Computed values

| Compound | Symmetry | System | lab value | Functional | Remark | Result |
|---|---|---|---|---|---|---|
| AgNO3 | R-3c | - | - | GGA-PBE | doubtful | mean electron effective mass 3.22 m_e |
| RuCoSi2 | P21 | - | - | GGA-PBEsol | - | density of states within about 0.2 eV of the Fermi level 0.595 states/eV per atom; spin polarisation near the Fermi level -12.58 %; largest spin moment on one atom 0.558 μB |
| Cd2SeTe | P3m1 | - | - | PBE+D3(BJ) | - | computed smallest direct gap 0.207 eV |
| AlNbO4 | P21 | - | - | GGA-PBE | - | mean electron effective mass 3.11 m_e |
| CuGaSi | P4/nmm | (001)-plane biaxial strain: -3% | - | GGA-PBE | - | lattice constant a 4.094 Å; lattice constant c 5.741 Å; density 5.570 g/cm³; mean distance to the nearest neighbour 2.477 Å; shortest distance from Si to its first shell of neighbours 2.426 Å; longest distance from Si to its first shell of neighbours 2.579 Å |
| V2H | C2/m | - | - | optB88-vdW | - | density of states within about 0.2 eV of the Fermi level 0.734 states/eV per atom; mean Fermi velocity 3.351 10⁵ m/s |
| CoFe | P-6m2 | - | - | PET-OMat-S (machine-learned potential) | - | formation energy 0.07 eV/atom |
| Ba4AlSn3 | Pmm2 | - | - | PET-MAD-S 1.6 (machine-learned potential) | - | bulk modulus 28 GPa |
| Ga2AlSb3 | P3m1 | - | - | GGA-PBEsol | - | mean distance to the nearest neighbour 2.651 Å; lattice constant a 4.338 Å; lattice constant c 10.62 Å; mean distance from the Sb site to its 4 nearest neighbours 2.656 Å |
| Be | P63/mmc | at 12 GPa | - | GGA-PBEsol | - | resistivity times mean free path, ρλ (along c) 24.41 10⁻¹⁶ Ω m² |
| WTiO4 | Cmmm | at 2.5 GPa | - | GGA-PBEsol | - | volume 10.7 Å³/atom |
| body-centered cubic Au | - | - | - | LAK | - | mean Fermi velocity 14.84 10⁵ m/s; elastic constant C11 95.58 GPa; elastic constant C12 101.9 GPa; elastic constant C44 34.61 GPa |
| Ag3CuCo2Sn2 | Amm2 | - | - | GGA-PBEsol | - | volume 15.6 Å³/atom |
| B2NP | P3m1 | - | - | r²SCAN | - | mean electron effective mass 0.41 m_e |
| SnSi3CGe3 | Cm | +3% (001) biaxial strain, out-of-plane dimension fixed | - | LAK | - | computed band gap 0.36 eV |
| Zr4Al3 | P6/mmm | - | - | r²SCAN | - | density of states within about 0.2 eV of the Fermi level 0.454 states/eV per atom |
| rock-salt ScN | Fm-3m | (001)-plane biaxial strain: -3% | - | GGA-PBE | - | lowest optical phonon at the zone centre (negative if imaginary) 189.3 cm⁻¹ |
| NbAlN2 | P-6 | - | - | GGA-PBEsol | - | density of states within about 0.4 eV of the Fermi level 0.224 states/eV per atom |
| LaCu2InO4 | C2/m | (001)-plane biaxial strain: +1% | - | SevenNet-0 (machine-learned potential) | - | volume 16.4 Å³/atom |
| W2MoO9 | Cmmm | - | - | PBE0@PBE | - | computed band gap 2.45 eV |
| MgCd2CoO4 | Cm | [001] axis strained uniaxially by -3% | - | HSEsol | - | largest spin moment on one atom 2.433 μB |
| Mn4InAlB4 | Cmmm | spin polarisation off | - | WC | doubtful: it includes the strain energy of another functional's geometry | energy relative to the ferromagnetic start 0.70 meV per Mn atom |
| chalcopyrite AgGaSe2 | I-42d | - | band gap = 1.8 eV (chalcopyrite, 298 K) | r²SCAN | - | computed band gap 0.80 eV |
| zinc-blende InAs | - | (001)-plane biaxial strain: +2% | - | revPBE | - | energy relative to the unstrained cell 4.328 meV/atom; mean in-plane stress, positive in tension 1.218 GPa |
| ScGaN2 | P3m1 | using the ScInN2 cell parameters | - | GGA-PBE | - | bulk modulus 74 GPa |
| CoAs | P63/mmc | - | - | r²SCAN | - | density of states within about 0.2 eV of the Fermi level 0.594 states/eV per atom; mean Fermi velocity 5.081 10⁵ m/s |
| WRu2Al | Fm-3m | - | - | GGA-PBE | - | density of states within about 0.2 eV of the Fermi level 1.031 states/eV per atom; mean Fermi velocity 2.451 10⁵ m/s |
| wurtz-stannite Li2CdSnS4 | - | - | volume = 22.48 Å³/atom (296 K, diffraction) | PET-MAD-S 1.6 (machine-learned potential) | - | volume 22.8 Å³/atom |
| MgZn3S2Se2 | P3m1 | - | - | optB88-vdW | - | mean electron effective mass 0.16 m_e |
| ZnSiN2 | P3m1 | - | ZnSiN2 (Pna21): refractive index = 2.205 (film, at 676.4 nm, along c, TE max guided mode, assumed to be n_z) | GGA-PBE | doubtful | mean electronic relative permittivity 6.185; long-wavelength refractive index (mean over directions) 2.487 |
| Zn2SnGeO6 | R3 | +2% biaxial strain in the (0001) plane, other dimensions held | - | rigid-ion Morse (force field) | - | energy relative to the unstrained cell 11.38 meV/atom; mean in-plane stress, positive in tension 8.321 GPa |
| PtSSe | C2/m | [001] axis strained uniaxially by -1.5% | - | PBE+D3(BJ) | - | volume 18.8 Å³/atom |